Calculated properties

optB88-vdW gives rock-salt YN an atomic volume of 14.7 A^3/atom. In the lab, it shows a volume of 14.65 Å³/atom (diffraction).
PBE0 predicts that FeTiCl6 (R3) has a calculated electronic band gap of 2.54 eV.
vdW-DF-C09 predicts that BiLi3 (P63/mmc) (uniaxially strained by +2.4% along [11-20]) has an atomic volume of 21.7 A^3/atom.
rev-vdW-DF2 predicts that Ga2SeTe2 (R-3m) has an atomic volume of 25.0 A^3/atom.
PBEsol predicts that ordered Mg0.5Zn0.5SnO3 (Pm) (remark: doubtful) has a harmonic mean of the directional hole effective masses of 0.673 m0.
MS2 predicts that HfSiO4 (Cmmm) (remark: doubtful: it includes the strain energy of another functional's geometry) has a formation energy of -2.87 eV atom⁻¹. Experimentally, HfSiO4 (I41/amd) has a formation enthalpy of -2050 kJ/mol (powder, 298 K, drop solution calorimetry).
PET-OMat-S+D3(BJ) (machine-learned potential) gives ordered InSe0.5S0.5 (R3m) a formation energy of -0.54 eV atom⁻¹.
PET-OMat-S (machine-learned potential) gives ordered Ta0.5Nb0.5C (C2/m) (uniaxially strained by +0.8% along [001]) a strain-induced change in total energy of 0.906 meV atom⁻¹ and a tension-positive uniaxial stress of 3.157 GPa.
vdW-DF gives Ni2Ge (P63/mmc) a D(E) averaged from about 0.2 eV below to about 0.2 eV above EF of 0.696 states/eV per atom.
PBE predicts that In2PSb (P3m1) has a cell parameter a of 4.438 angstrom, a lattice constant c of 7.331 angstrom, a ρ_calc of 5.077 g/cc and a mean distance to the closest neighbouring atom of 2.661 angstrom.
LDA gives Rh3YC (Pm-3m) an atomic volume of 13.8 A^3/atom.
LDA (VWN) gives Al4Se3 (R-3m) a D(E) averaged from about 0.2 eV below to about 0.2 eV above EF of 0.369 states/eV per atom.
PBEsol predicts that MnSrO3 (I4/mcm) has a max. atomic spin moment ms of 2.461 μB. In the lab, MnSrO3 (cubic perovskite, Pm-3m) shows an ordered moment of 2.6 μB (for Mn).
PET-OMat-S (machine-learned potential) predicts that AgCu3Ni2Sn2 (R3m) (remark: without LO-TO splitting) has a top zone-centre optical mode of 192 cm^-1.
MACE-MPA-0 (machine-learned potential) predicts that AgIn3 (I4/mmm) (-1% biaxial strain in the (001) plane) has a strain-induced change in total energy of 0.604 meV atom⁻¹ and a mean biaxial stress (tension positive) of -0.399 GPa.
MEAM (force field) predicts that CoFeMn2 (P4/mmm) has a lowest optical-branch frequency at the BZ center (negative for an imaginary mode) of 174.5 cm^-1.
PBEsol predicts that FeLa2CaO6 (R-3) (uniaxially strained by -0.5% along [0001]) has an atomic volume of 12.7 A^3/atom.
MACE-MPA-0+D3(BJ) (machine-learned potential) predicts that HfAl2BaO6 (P4/mmm) has a Voigt–Reuss–Hill shear modulus of 95.93 GPa, a VRH-averaged elastic modulus E of 245.7 GPa, an elastic stiffness coefficient c11 of 285.6 GPa, an elastic stiffness coefficient c12 of 174.3 GPa, an elastic stiffness coefficient c13 of 109.1 GPa and an elastic stiffness coefficient c33 of 323.0 GPa.
SevenNet-0 (machine-learned potential) predicts that ZrGeSi2O8 (C2/m) has an atomic volume of 9.6 A^3/atom.
revPBE predicts that IrMgP2 (R3m) (remark: doubtful: it includes the strain energy of another functional's geometry) has a formation energy of -0.13 eV atom⁻¹.
BLYP predicts that Ag3CuNi2Sn2 (P-4m2) (-1.6% biaxial strain in the (001) plane) (remark: doubtful: it relaxed to a cell whose proportions differ from the given one's by over 8%) has a D(E) averaged from about 0.2 eV below to about 0.2 eV above EF of 0.541 states/eV per atom, a strain-induced change in total energy of 1.211 meV atom⁻¹ and a mean biaxial stress (tension positive) of -0.367 GPa.
MEAM (force field) predicts that hcp Co (P63/mmc) (-1.5% (0001) biaxial strain) (remark: without LO-TO splitting) has a top zone-centre optical mode of 269 cm^-1.
r2SCAN+D3(BJ) predicts that α-AgF2 (Pbca) has an atomic volume of 13.6 A^3/atom. Experiment gives it a volume of 13.80 Å³/atom (diffraction).
PBE+D3(BJ) predicts that GeSi2N4 (P21/m) (sheared by +3% between the [010] and [100] axes) (remark: doubtful) has an average electron effective mass of 0.51 m0.